Crystal; Symmetry; System; Theory; Result; measured
calcite-type FeBO3; -; -; B3LYP; "lattice parameter along the a axis 4.650 Å; lattice constant c 14.687 Å"; a = 4.626, c = 14.493 Å (rhombohedral calcite structure, single crystal)
MgCu2-type ZrZn2; -; -; SCAN; "longitudinal wave velocity v_l 5.42 km/s; transverse speed of sound 3.18 km/s; T_D 414 K"; Debye temperature 327 K (cubic Laves phase, MgCu2 type, polycrystal, calorimetric, at 0 K, zero field)
α-Al2O3; R-3c; -; GGA-PBE; formation energy -3.0 eV atom⁻¹; formation enthalpy -1675.7 kJ/mol (α)
chalcopyrite ZnSnAs2; I-42d; -; r2SCAN meta-GGA; "longitudinal wave velocity v_l 4.47 km/s; transverse speed of sound 2.54 km/s; T_D 284 K"; transverse speed of sound 2.49 km/s, Debye temperature 271 K (chalcopyrite)
LaPO4; P21/c; -; PET-OMat (a learned potential that was trained on PBE), at its own relaxed structure and not DFT's; formation energy -3.0 eV atom⁻¹; formation enthalpy -1994 kJ/mol (powder, 298 K, oxide melt solution calorimetry)
Na2Be4(B2O5)(BO3)2; P1; -; r²SCAN+D3; volume per atom 9 Å3/atom; -
Li3NiCoMnO6; C2; -; r²SCANh; "m_spin(Ni) 1.66 Bohr magnetons; m_spin(Mn) 2.60 Bohr magnetons"; -
alpha-Li3N; -; r²SCAN-relaxed geometry; PBEsol-1/2; theoretical VBM–CBM gap 3.4 eV; band gap 2.2 eV (300 K)